First-principles data

We ran PET-OMat-S (machine-learned potential) on PdAu6Ga intermetallic in I4/mmm and found that its mean atomic volume is 17.4 Å^3/atom. We ran MS-PBEl on eta-Cu2In in P63/mmc and found that its mean atomic volume is 14.8 Å^3/atom. We ran DFT-PBEsol on Cs3AuGe4 in Pmmn (-1.5% uniaxial strain along [010]) (remark: doubtful) and found that its orientationally averaged effective hole mass (harmonic average) is 0.411 mₑ. We ran DFT-r2SCAN on In4GaAs4Sb in R3m and found that its mean atomic volume is 28.6 Å^3/atom. We ran r2SCAN+D3(BJ)-ATM+SOC on Ca2IrRhZn4 in Amm2 and found that its mean density of states in a window of roughly ±0.2 eV centred on EF is 0.400 states/eV per atom. When the lanthanum manganese titanium silicide LaMnTiSi2 in I-4m2 is calculated with DFT (LDA), the bulk modulus B is 118 GPa. When Be2F3I in Cm (uniaxially strained by +1% along [010]) is calculated with HSE06+BSE, the binding energy E_bind of the lowest momentum-direct exciton is 1.523 eV, the energy of the lowest optically active exciton is 4.727 eV and the n(589 nm) with excitonic effects is 1.653. We ran HSE06+D3 on Sn3Zr2SSe9 in P3m1 (uniaxially strained by -1.5% along [11-20]) and found that its calculated bandgap energy is 0.82 eV. We ran MACE-MPA-0 (machine-learned potential) on USn intermetallic in R-3m (uniaxially strained by +1.6% along [0001]) and found that its mean atomic volume is 24.1 Å^3/atom. When Cs2AlGaC4O12 in P-1 (+2% uniaxial strain along [100]) is calculated with DFT-r2SCAN, the threshold energy for strong absorption (10 per micrometer) is 5.880 eV, the R(589 nm) is 6.388 %, the RI at 589 nm is 1.677, the extinction coefficient κ (λ = 589 nm) is 0.000, the RI at 193 nm is 1.990 and the extinction coefficient κ (λ = 193 nm) is 0.287. We ran rigid-ion Morse (force field) on Mg2ZnO3 in P-3m1 and found that its bulk modulus B is 175 GPa. When Cu2AgIn4 intermetallic in R-3m is calculated with DFT-PBEsol, the wavenumber of the lowest-lying optical phonon at the Brillouin zone centre (negative if imaginary) is 62.53 cm^-1. We ran DFT-r2SCAN on PbBi3Fe3TiO12 in R3 and found that its largest on-site spin moment is 4.021 μ_B. We ran DFT-HSE06 on the manganese zinc fluoride MnZnF4 in Pnc2 (remark: not the ground state) and found that its calculated bandgap energy is 3.83 eV. When the barium indium gallium oxide Ba2In3GaO8 in P3 is calculated with DFT-HSE06, the E_form is -1.90 eV/atom. We ran DFT-HSE06 on PbMg4S3Se2 in Imm2 and found that its electron effective mass is 1.18 mₑ. We ran DFT-PBEsol on the potassium gold barium antimonide KAuBa2Sb2 in P-6m2 and found that its mean atomic volume is 33.9 Å^3/atom. When Y2Os2CGe2 in C2/m is calculated with BEEF-vdW, the mean density of states in a window of roughly ±0.2 eV centred on EF is 0.398 states/eV per atom. When C8H10N2O6 in P1 (pressure: 3 GPa) is calculated with r2SCAN+D3(BJ) (remark: doubtful), the electron effective mass is 3.68 mₑ. We ran DFT-r2SCAN on Au7Cu2In2 intermetallic in Immm (fixed Au7Ag2In2 cell) and found that its mean density of states in a window of roughly ±0.4 eV centred on EF is 0.307 states/eV per atom. We ran DFT-PBEsol on the cesium calcium zinc sulfide Cs2CaZn2S4 in C2/m (fixed Cs2CaCd2S4 cell) and found that its ΘD (elastic) is 203.5 K. We ran DFT-PBEsol on Pu2Pd2In intermetallic in P4/mbm (remark: not the ground state) and found that its mean density of states in a window of roughly ±0.2 eV centred on EF is 3.423 states/eV per atom, its spin polarization P close to the Fermi level is 82.62 %, its G_VRH is 30.83 GPa, its Hill-averaged Young's modulus is 83.42 GPa, its C11 is 124.0 GPa and its C12 is 72.50 GPa. We ran DFT (LDA) on C2H2N6O4 in P21/c (pressure: 1.5 GPa) and found that its mean atomic volume is 9.5 Å^3/atom. As measured, C2H2N6O4 (P21/c) at ambient pressure has a volume of 11.47 Å³/atom (293 K, diffraction). When In7GaSb5As3 in P3m1 is calculated with DFT-r2SCAN, the E_form is -0.24 eV/atom. When LiVRhTl intermetallic in F-43m is calculated with DFT-HSE06, the E_form is -0.13 eV/atom. When Cs2Sr2STe2 in C2/m is calculated with DFT-r2SCAN, the orientationally averaged effective hole mass (harmonic average) is 2.371 mₑ. We ran DFT (LDA) on TlAlPAs in Pmm2 and found that its calculated bandgap energy is 0.00 eV. When Fe8CoNi intermetallic in P3m1 is calculated with PET-OMat-S (machine-learned potential), the G_VRH is 118.1 GPa, the Hill-averaged Young's modulus is 272.5 GPa, the C11 is 316.3 GPa, the C12 is 61.05 GPa, the C13 is 30.10 GPa and the C33 is 308.9 GPa. We ran DFT-PBEsol on the samarium cesium selenide SmCsSe2 in R-3m and found that its wavenumber of the lowest-lying optical phonon at the Brillouin zone centre (negative if imaginary) is 53.23 cm^-1. We ran WC on PbB2Te4 in I422 and found that its mean atomic volume is 26.7 Å^3/atom. We ran MS-B86bl on Cd2Be4Se3Te3 in P3m1 and found that its orientationally averaged effective hole mass (harmonic average) is 0.377 mₑ. When MgSc4Ag2Zn intermetallic in R-3m is calculated with PET-OMat-S (machine-learned potential) (remark: without LO-TO splitting), the highest phonon wavenumber at q = 0 (without LO–TO splitting) is 263 cm^-1.